Simulation summary

Compound	Space group	Case	Method	Remark	Result	experimental value
ordered In₀.₂Ga₀.₂Al₀.₆P₀.₄As₀.₆	Cm, no. 8	-	PBE+D3(BJ)	-	me* 0.09 m₀	-
Zr2As3Se	P4mm	Cl substituting for Se, 1 in 4	r²SCAN+rVV10	-	DOS within ~0.4 eV of EF 0.247 states/eV per atom	-
HgZn2S2Se	Imm2	(100) surface, 5.9 Å film	HSE06@PBE	-	CBM depth below vacuum 3.8 eV	-
inverse spinel MgGa₂O₄	Imma, no. 74	In atom occupying a Ga lattice site (4-fold site), site fraction 1/16	HSE06+D3(BJ)	-	computed max. energy gap near EF 4.395 eV; computed ε(lowest unoccupied) − ε(highest occupied) 4.395 eV	-
CaO	-	(001) slab, film thickness 19.4 Å	DFT-PBE	-	ionization energy 4.1 eV	-
In₂AlP₂Sb	Imm2, no. 44	(010) slab, film thickness 8.5 Å	DFT-PBEsol	-	ionization energy 4.7 eV	-
Ba₂SnTiO₆	Amm2, no. 38	neutral missing Ba atom, relative to the pure elements, supercell of 30 atoms	SevenNet-0 (machine-learned potential)	-	formation energy E_f 8.3 eV	-
BeCo₂Si	Fm-3m, no. 225	(110) slab, film thickness 7.5 Å	DFT-PBEsol	-	DOS within ~0.2 eV of EF 0.628 states/eV per atom	-
BaS₂	C2/c, no. 15	neutral missing Ba atom, 24-atom host supercell	HSE03	-	computed max. energy gap near EF 1.928 eV; computed ε(lowest unoccupied) − ε(highest occupied) 0.000 eV; total spin magnetic moment of the cell 2 μB; largest local spin magnetic moment μ_spin 0.122 μB	BaS2 (C2/c): band gap 2.7 eV (film, 295 K, optical transmission)
BaFeCoAs₂	I-4m2, no. 119	Ni atom occupying a Fe lattice site, site fraction 1/5	DFT-PBE	doubtful: the average over energy may be far from the value at the Fermi level itself, and can even change the other way	DOS within ~0.4 eV of EF 0.750 states/eV per atom	-
β-MnB	-	(001) slab, film thickness 8.1 Å	vdW-DF-C09	doubtful: it includes the strain energy of another functional's geometry	surface energy 4.1 J/m²	-
Li₂HCl	R-3m, no. 166	(10-10) slab, film thickness 3.8 Å	DFT-r2SCAN	-	surface energy 0.3 J/m²	-
GaAl₂As₂P	Cm, no. 8	(010) slab, film thickness 6.0 Å	HSE06@PBE	-	CBM depth below vacuum 4.8 eV	-
Ga5N2PSbAs	Cm	-	LAK	doubtful	DOS within ~0.4 eV of EF 0.079 states/eV per atom	-
WMn	Cmmm, no. 65	(010) slab, film thickness 6.4 Å	DFT-PBEsol	-	surface energy 3.2 J/m²	-
TiPtSi₂	P2₁/m, no. 11	-	DFT-PBEsol	-	minimum distance between any two atoms 2.418 angstrom	-
perovskite KMgF₃	Pm-3m, no. 221	Zn atom occupying a Mg lattice site, site fraction 1/8	DFT-r2SCAN	-	unit cell dimension a 3.989 angstrom; average distance from the dopant site to its 6 nearest neighbors 2.020 angstrom; relative change in volume per atom 0.645 %	-
ScAlInGaO₆	R3, no. 146	-	DFT-PBE	-	me* 0.33 m₀	-
WS₂	P6₃/mmc, no. 194	2D sheet, N = 3 layers	DFT-PBE	-	computed energy gap 1.1 eV	WS2 (P63/mmc): optical gap 1.98 eV (nanostructure, 1 layer, room-temperature photoluminescence)
orthorhombic perovskite BaTiO₃	-	Cl atom occupying an O lattice site (next to 2 Ti), 8.33% Cl doping	DFT-PBE	-	computed max. energy gap near EF 1.910 eV; computed ε(lowest unoccupied) − ε(highest occupied) 0.000 eV	BaTiO3 (perovskite): band gap 3.2 eV (approximate, undoped)
W4GaS8	F-43m	(001) surface, 9.8 Å film	PET-OMat-S (machine-learned potential)	-	surface energy 0.4 J/m²	-
Zr5CN4	C2/m	-	PET-OMAD-S (machine-learned potential)	without LO-TO splitting	maximum zone-center phonon frequency (no LO-TO splitting) 596 cm^-1	-
ordered Mn₂RuSi₀.₅Ge₀.₅	P-4m2, no. 115	-	vdW-DF	doubtful: the average over energy may be far from the value at the Fermi level itself, and can even change the other way	spin polarization P close to the Fermi level 78.64 %	-
AuO₂	-	thin (001)-oriented layer, ≈7 Å thick, Au → Sb substitution at the outermost Au sites	revPBE	doubtful	vacuum work function 5.9 eV	-